{"formula": "RbTaF6", "sg": "Fm-3m", "xc": "SevenNet-l3i5 (machine-learned potential)", "mean atomic volume [A^3/atom]": 26.8}
{"formula": "Li₂SnGeSe₂S₂", "sg": "Cm", "xc": "PBEsol", "directional harmonic mean hole mass ⟨1/mh*⟩⁻¹ [m_0]": 0.447, "G_VRH [GPa]": 15.48, "Hill Young's modulus EH [GPa]": 38.90, "maximum zone-centre vibrational frequency of the computational cell [cm^-1]": 365.1, "Poisson's ratio νH in the Hill approximation": 0.257, "isotropic aggregate VP [km s⁻¹]": 3.413}
{"formula": "CsRbSe", "sg": "F4̄3m", "xc": "PET-MAD-S 1.6 (machine-learned potential)", "remark": "without LO-TO splitting", "highest phonon wavenumber at q = 0 (without LO–TO splitting) [cm^-1]": 94}
{"formula": "Sr2GaAl", "sg": "R3m", "xc": "rVV10", "D_calc [g/cm^3]": 3.222, "mean nearest-neighbor separation [angstrom]": 2.985, "a-axis length [angstrom]": 4.413, "c [angstrom]": 24.93, "mean bond length between the Sr site and its 6 nearest neighbours [angstrom]": 3.438}
{"formula": "GaAl2As2Sb", "sg": "Imm2", "case": "+3.6% biaxial strain in the (010) plane", "xc": "LDA (VWN)", "calculated minimum vertical band gap [eV]": 0.404}
{"formula": "Au₃SF₂", "sg": "Immm", "case": "uniaxial [100] strain of +2.4%", "xc": "rVV10", "calculated energy band gap [eV]": 0.00}
{"formula": "Cs3SO4Cl", "sg": "P-43m", "xc": "SevenNet-0 (machine-learned potential)", "formation energy [eV atom⁻¹]": -1.82}
{"formula": "CaZrO3", "sg": "R3c", "xc": "PET-OMAD-S (machine-learned potential)", "mean atomic volume [A^3/atom]": 13.0, "expt.": "CaZrO3 (Pm-3m): volume 12.99 Å³/atom (diffraction)"}
{"formula": "VSTe", "sg": "R3̄m", "xc": "vdW-DF-cx", "electronic DOS in a window of about ±0.2 eV centered on the Fermi energy [states/eV per atom]": 0.844, "degree of spin polarisation around EF [%]": 66.31, "largest local magnetic moment (spin contribution) [μ_B]": 1.238}
{"formula": "SrLaCuGa", "sg": "F4̄3m", "xc": "rVV10", "mean atomic volume [A^3/atom]": 27.1}
{"formula": "CuAg3Ge2S4Te2", "sg": "P1", "xc": "MACE-MPA-0 (machine-learned potential)", "isotropic aggregate VS [km s⁻¹]": 1.605, "Debye temperature from elastic constants [K]": 184.5}
{"formula": "PdCuSc₂", "sg": "Fm3̄m", "xc": "PET-OMAD-S (machine-learned potential)", "isotropic aggregate VP [km s⁻¹]": 4.981, "isotropic aggregate VS [km s⁻¹]": 2.524, "Debye temperature from elastic constants [K]": 327.5}